Calculated properties

compound  symmetry  system  functional  remark  result  experiment
Au  Fm-3m  -  WC  -  bulk modulus 173 GPa  bulk modulus = 180 GPa (fcc)
InAlN2  P3m1  -  PBEsol  -  hole mass (harmonic mean over directions) 0.399 m_e  -
CoAl2  P-3m1  at 8 GPa  PBE  -  net moment 0.12 μB per atom  -
GeSSe  -  nanosheet, using the SnSSe cell parameters  PBEsol  doubtful  electron affinity 5.86 eV  -
FeCo3PtNi3  P4mm  -1% uniaxial strain along [001]  EAM (force field)  -  volume 11.3 Å³ per atom  -
rhombohedral magnesium germanium nitride  R3m, no. 160  +1.6% (0001) biaxial strain, out-of-plane dimension fixed  r2SCAN  -  lowest optical phonon at the zone centre (negative if imaginary) 166.5 cm⁻¹  -
2H-carborundum  P6_3mc, no. 186  +1.6% (10-10) biaxial strain, out-of-plane dimension fixed  PBEsol  -  calculated band gap 2.06 eV  unstrained SiC (2H, P63mc): band gap = 3.2 eV
tetragonal Bi2Pd  -  uniaxial strain ε = -2.4% along [110]  PBE+D3(BJ)  -  lowest optical phonon at the zone centre (negative if imaginary) 37.84 cm⁻¹  -
monoclinic YSc2N3  C2/m, no. 12  +2% (100) biaxial strain  PBE  -  volume 13.0 Å³ per atom  -
tetragonal Pb3SnS2Te2  P4/mmm, no. 123  -  PET-OMat-S (machine-learned potential)  -  energy of formation -0.36 eV per atom  -
cubic CsPbBr3  Pm-3m  -  PBEsol  -  volume 40.8 Å³ per atom  volume = 40.45 Å³/atom (diffraction)
orthorhombic Na4Cr3Mn3O12  F222, no. 22  -  PBE+U  -  largest spin moment on one atom 3.730 μB  -
CdFeNb2O7  Ima2  -  PBE+U  -  energy of formation -2.43 eV per atom  -
rock-salt barium sulphide  -  +0.5% (001) biaxial strain  WC  -  hole mass (harmonic mean over directions) 0.532 m_e; energy relative to the unstrained cell 0.618 meV/atom; mean in-plane stress, positive in tension 0.602 GPa  -
MgAl2ZrO6  P4/mmm  -  SCAN  without LO-TO splitting  top optical phonon 894 cm⁻¹  -
hexagonal cesium manganese triiodide  P6_3/mmc, no. 194  -  PBE  -  energy of formation -1.04 eV per atom  -
rhombohedral BiRuO3  R3c, no. 161  +3% (0001) biaxial strain, out-of-plane dimension fixed  PBEsol  -  density of states within about 0.2 eV of the Fermi level 0.694 states/eV per atom; energy relative to the unstrained cell 30.26 meV/atom; mean in-plane stress, positive in tension 13.15 GPa  -
paraelectric LN  -  uniaxial strain ε = +2% along [1-100]  PET-MAD-S 1.6 (machine-learned potential)  -  volume 10.7 Å³ per atom  unstrained LiNbO3 (R-3c): volume = 10.29 Å³/atom (diffraction)
D022 titanium trialuminide  -  -  PW91  without LO-TO splitting  top optical phonon 340 cm⁻¹  -
Pb2AlTaO6  P4/mmm  +0.5% biaxial strain in the (001) plane  HSE06@PBE  -  calculated smallest direct gap 2.962 eV  -
monoclinic hafnium titanate  C2/m, no. 12  +1.2% (001) biaxial strain  PBEsol  -  longest distance from Hf to its first shell of neighbours 2.140 Å; strain normal to the (001) plane -1.097 %  -
Sn4Ge9C3  P3m1  -  r2SCAN  without LO-TO splitting  top optical phonon 626 cm⁻¹  -
2H-SnS2  P-3m1  -  GW (G0W0@PBE)  -  calculated band gap 2.13 eV  band gap = 2.3 eV (hexagonal)
rhombohedral CdMn2SnO6  R3, no. 146  using the CoMn2SnO6 cell parameters  BLYP  -  density of states within about 0.2 eV of the Fermi level 0.378 states/eV per atom; spin polarisation near the Fermi level 88.41 %; largest spin moment on one atom 3.611 μB  -
trigonal Sn2S3Te  P3m1, no. 156  -  PBE+D3(BJ)  -  density 5.421 g/cm³; mean distance to the nearest neighbour 2.723 Å; lattice constant a 3.564 Å; lattice constant c 12.84 Å; mean distance from the Sn site to its 6 nearest neighbours 2.797 Å  -
orthorhombic ScInGaN3  Imm2, no. 44  +2.4% (001) biaxial strain  PBEsol  -  lattice constant a 3.458 Å; lattice constant b 3.470 Å; lattice constant c 13.82 Å; density 5.438 g/cm³; mean distance to the nearest neighbour 2.055 Å; shortest distance from Ga to its first shell of neighbours 2.002 Å  -
rhombohedral HfZr2Ti2N5  R3m, no. 160  -1.5% (0001) biaxial strain  PBEsol  -  lattice constant a 3.073 Å; lattice constant c 38.66 Å; density 8.302 g/cm³; mean distance to the nearest neighbour 2.177 Å; shortest distance from N to its first shell of neighbours 2.125 Å; longest distance from N to its first shell of neighbours 2.267 Å  -
orthorhombic arsenous chloride  P2_12_12_1, no. 19  uniaxial strain ε = -2% along [001]  r2SCAN+D3(BJ)  -  energy relative to the unstrained cell 0.812 meV/atom; uniaxial stress, positive in tension -0.375 GPa  -
corundum-type gallia  -  +3% (0001) biaxial strain, out-of-plane dimension fixed  HSE06@PBE  -  calculated band gap 3.64 eV  unstrained Ga2O3 (α, corundum, R-3c): band gap = 5.1 eV
In2GaAs3  I-4m2  on the lattice of In2GaP3  PBE  -  bulk modulus 88 GPa  -
LaYAl2O6  R32  -2% uniaxial strain along [0001]  HSE06@PBE  -  calculated band gap 6.65 eV  -
tetragonal ZrNbN2  P4/mmm, no. 123  -  PBE  -  volume 11.6 Å³ per atom  -